First-principles data

When FeZrF6 (P-1) is calculated with PBEsol+DMFT at 600 K, paramagnetic, the largest instantaneous local moment along one axis by DMFT is 3.93 μB, the paramagnet's largest lasting local moment along one axis by DMFT is 3.92 μB and the gap of the paramagnet by DMFT is 3.0 eV.
When the (0 1 0) surface plane of orthorhombic Cu4SnS4 is calculated with r²SCAN, the surface energy is 0.34 J/m².
We ran r²SCAN on B6O (R-3m) and found that its mean linear thermal expansion at 300 K in the full quasi-harmonic approximation by r2SCAN is 2.6 10⁻⁶/K and its share of the positive part of the expansion at 300 K that modes with a negative Grüneisen parameter cancel, by r2SCAN is 0.00 %.
We ran r²SCAN on LuMn2Ge2 (I4/mmm) and found that its volume is 17.5 Å³ per atom.
When the (3 0 1) surface plane of Ta2Be (I4/mcm) is calculated with r²SCAN, the work function is 4.00 eV.
When LiZnN (F-43m) is measured, the band gap is 1.91 eV (at an unstated temperature). We ran HSE06 on LiZnN (F-43m) and found that its calculated least direct gap is 1.90 eV.
We ran r²SCAN on FeNiPt2 (P4/mmm) and found that its largest atomic moment is 3.48 μB, its magnetisation is 1.11 T and its size of the spin polarisation at Fermi level is 52 %.
We ran r²SCAN on the (0 0 1) surface plane of Mn2Pd3 (Cmcm) and found that its surface energy is 1.71 J/m².